First-principles data

compound & symmetry & theory & result & lab value \\
\hline
NiOsP & Pnma & DFT (r2SCAN) & volume per atom 11.9 Å³/atom & - \\
Li₃NiSi₂Y & P4/nmm & DFT (PBE) & magnetization M 0.00 μB per atom & - \\
LuAgS2 & I41md & r2SCAN+rVV10 & theoretical density 6.97 g/cm3; E_compound − E_competing phases 17 meV atom⁻¹; cohesion energy 4.98 eV per atom & - \\
sodium manganese trichloride & R3c & r2SCAN+U & maximum altermagnetic splitting ΔE_max 0.10 eV; E(lowest non-altermagnetic order) − E(lowest altermagnetic order) 7.7 meV per magnetic atom & - \\
GePtZr & F-43m & DFT (r2SCAN) & theoretical density 10.15 g/cm3; E_compound − E_competing phases -222 meV atom⁻¹; cohesion energy 6.21 eV per atom & - \\
La2MnCo3 & R-3m & DFT (PBE) & computed band gap 0.00 eV & - \\
FeO₄Pa & I4₁md & r2SCAN+U & volume per atom 13.1 Å³/atom & - \\
mercury indium selenide & Fd-3m & hybrid DFT (HSE06) & computed band gap 0.38 eV & HgIn2Se4 (I-4): band gap = 1.45 eV \\
Ag₂AsCs & P4/nmm & r2SCAN+rVV10 & computed minimum vertical gap between the valence and conduction bands 1.09 eV & - \\
B₃GaS₈Zn₂ & P-4 & DFT (r2SCAN) & E_form -0.65 eV per atom & - \\
post-perovskite manganic oxide & Cmcm & r2SCAN+U+rVV10 & magnetization M 0.00 μB per atom & - \\
Zr2VW3 & R-3m & DFT (PBE) & volume per atom 18.1 Å³/atom & - \\
Ni₂Sn₂Y & I4/mmm & DFT (r2SCAN) & E_form -0.44 eV per atom & - \\
Ra3AsI3 & Cc & r2SCAN+rVV10 & magnetization M 0.00 μB per atom & - \\
AgCuAl2S4 & I-4 & r2SCANh & computed band gap 2.95 eV & - \\
ytterbium dibromide & Pnma & r2SCAN+rVV10 & volume per atom 26.7 Å³/atom & YbBr2 (Pnnm): volume = 33.46 Å³/atom (diffraction) \\